Calculated properties

crystal & symmetry & theory & mean atomic volume [Å³/atom] & experimental value \\
\hline
Y3Fe6Al2 & #229 & r2SCAN & 17.0 & - \\
CeAg2Si2 & #139 & r2SCAN & 19.3 & volume 19.19 Å³/atom (diffraction) \\
K2BaPu3O12 & #2 & r2SCAN+U & 17.5 & - \\
Ti3Mn2Ag & #123 & r2SCAN & 14.5 & - \\
Cs2CoNpO6 & I4/mmm & r2SCAN+U & 17.5 & - \\
CsTl2IrBr8 & #10 & r2SCAN+rVV10 & 31.2 & - \\
Tl2AmP2S7 & #12 & r2SCAN+rVV10 & 24.7 & - \\
Ni3GaSn5 & #12 & r2SCAN & 21.0 & - \\
Tb3Au3Sb4 & #220 & r2SCAN & 24.3 & - \\
CsNiPS4 & I4/mcm & r2SCAN+rVV10 & 30.0 & - \\
V5Mo4Cr2 & P-1 & r2SCAN & 14.0 & - \\
KAgScTe3 & #11 & r2SCAN+rVV10 & 30.9 & - \\